Computed values

[r²SCAN] SnFeSe2 [Pmmn]: atomic volume = 26 Å^3/atom
[r²SCAN] Al4AuPd [P4/mmm]: lowest of the three principal plasma energies = 7.89 eV, flat-surface absorptance averaged over the solar spectrum = 22 %, negative of the ratio of the real to the imaginary part of the permittivity at 633 nm = 4.61, 633 nm reflectivity = 89 %, luminous transmittance in daylight (10 nm film) = 70 %
[r²SCAN] BeO (beryllium oxide) [P6_3/mmc]: atomic volume = 8 Å^3/atom [observed: BeO (P63mc): volume = 6.90 Å³/atom (diffraction)]
[r²SCAN] TiSb2O5 [Pbcn]: D_calc = 5.36 g cm⁻³, energy above the convex hull of competing phases = 93 meV atom⁻¹, energy of cohesion = 5.03 eV per atom